| Compound | Symmetry | Case | expt. | Theory | Volume [Å³/atom] |
|---|---|---|---|---|---|
| Y2FeZnC | P4/mmm, #123 | uniaxial strain ε = +1.2% along [110] | - | r²SCAN | 18 |
| Mo2SbP | Pmn21, #31 | - | - | r²SCAN | 17 |
| CaTiF6 | Fm-3m | - | CaTiF6 (R-3m): volume 16.99 Å³/atom (diffraction) | LDA | 17 |
| Ga2Al2PBi3 | Amm2 | - | - | LDA | 28 |